DFT results

Fe3Ni5B4 (Pm)
functional: SevenNet-l3i5 (machine-learned potential)
volume per atom: 8.9 Å³ per atom

CaPbZrHfO6 (R3m)
functional: MACE-MPA-0 (machine-learned potential)
volume per atom: 14.7 Å³ per atom

NaLiTaNbO6 (R3)
functional: GGA-PBEsol
volume per atom: 11.3 Å³ per atom

CdZnO2 (Cm)
functional: GGA-PBE
volume per atom: 14.6 Å³ per atom

TiBiSc2O6 (R3)
functional: SevenNet-l3i5 (machine-learned potential)
volume per atom: 12.6 Å³ per atom

rock-salt SnSe (Fm-3m)
functional: rev-vdW-DF2
volume per atom: 27.2 Å³ per atom
experiment: volume = 27.27 Å³/atom (diffraction)

Ti2AlC MAX phase (P63/mmc)
functional: GGA-PBEsol
volume per atom: 13.6 Å³ per atom

W (Im-3m)
functional: GGA-PBEsol
volume per atom: 15.7 Å³ per atom
experiment: volume = 15.85 Å³/atom (diffraction)